crystal, space group, observed, functional, calculated bandgap [eV]
Li2BeC2N4, #134, -, hybrid DFT (HSE06), 5.34
Al16Co7Li6, #225, -, DFT (r2SCAN), 0.00
NbTaO3Cl4, #1, -, hybrid DFT (HSE06), 3.74
rhombohedral NaN3, -, -, DFT (r2SCAN), 4.48
LaZnAsTe, R3m, -, hybrid DFT (HSE06), 0.39
PtGe2O6, P-31m, -, hybrid DFT (HSE06), 2.61
Na3SnS3, C2/m, -, r2SCAN+rVV10, 2.61
MoWSeS3, #156, -, r2SCAN+D4, 1.33
BeOHF, #146, -, hybrid DFT (HSE06), 7.96
AuNaTe, #62, -, HSE06 with spin-orbit coupling, 1.74
InReSc2, #225, -, r2SCAN+rVV10, 0.00
Ca3In2N4, C2/m, -, DD-RSH-CAM with spin-orbit coupling, 1.84
Cs2AgSbI6, I4/m, -, hybrid DFT (HSE06), 1.12
BeZnTe2, #160, -, hybrid DFT (HSE06), 2.59
3R-MoTe2, -, MoTe2 (2H): band gap 1.0 eV (approximate value), hybrid DFT (HSE06), 1.28
NbGa2S2, #160, -, DFT (LDA), 0.00
Ta3Sn2KO10, #123, -, DD-r2SCANH with spin-orbit coupling, 3.16
CdNaP, #62, -, hybrid DFT (HSE06), 0.87
Sc2S3, #70, "optical gap 2.53 eV (at an unstated temperature, by diffuse reflectance, on a powder)", hybrid DFT (HSE06), 2.00
delafossite AlAuO2, #166, -, G0W0 with spin-orbit coupling, 1.72
Cd3Li2SiAs4, #121, -, hybrid DFT (HSE06), 0.66
cubic GaSb, -, band gap 0.67 eV, r2SCAN+rVV10, 0.51
Ga2LiKCs4F12, #166, -, hybrid DFT (HSE06), 8.69
Ba2NO6H3, #189, -, G0W0 with spin-orbit coupling, 6.49